Calculations on a neutral La vacancy in ThCr2Si2-type LaCo2P2 (space group I4/mmm) (25-atom cell) with vdW-DF-cx yield a density of states within about 0.4 eV of the Fermi level of 0.796 states/eV per atom, a spin polarisation near the Fermi level of 10.09 %, a net spin moment of the cell of 2.925 μB and a largest spin moment on one atom of 0.286 μB. With r2SCAN+rVV10, we obtain for SnSb2Te4 (space group R-3m) (remark: doubtful: it includes the strain energy of another functional's geometry) a formation energy of -0.18 eV per atom. As measured, it has a formation enthalpy of -140.4 kJ/mol (298 K, EMF). With SevenNet-l3i5 (machine-learned potential), we obtain for BaSn (space group Cmcm) a volume of 40.7 Å³ per atom. In the lab, BaSn (Cmcm) shows a volume of 38.53 Å³/atom (diffraction). With r2SCAN meta-GGA, we obtain for Ni<sub>3</sub>AgAl<sub>6</sub> (space group P-3m1) a density of states within about 0.4 eV of the Fermi level of 0.216 states/eV per atom and an energy of mixing from Ag2Al3 and Ni2Al3 in the P-3m1 structure of 18.33 meV/atom. With r2SCAN meta-GGA, we obtain for cubic CdS (space group F-43m) a volume of 25.5 Å³ per atom. Experimentally, it has a volume of 24.81 Å³/atom (diffraction). With PET-MAD-S 1.6 (machine-learned potential), we obtain for a freestanding sheet of Zr<sub>3</sub>SeS<sub>5</sub> a formation energy of -1.77 eV per atom. With r2SCAN+rVV10, we obtain for NiAs-type CrSb (space group P63/mmc) a density of states within about 0.2 eV of the Fermi level of 0.403 states/eV per atom, a mean Fermi velocity of 5.461 10⁵ m/s, a spin polarisation near the Fermi level of 51.40 % and a largest spin moment on one atom of 3.210 μB. In experiments on it, the ordered moment is 2.7 μB (for Cr, 298 K, neutron diffraction). Calculations on the (100) surface plane of ThOSe (space group P4/nmm) (10.0 Å film) with DFT (PBEsol) yield an ionization potential of 4.24 eV.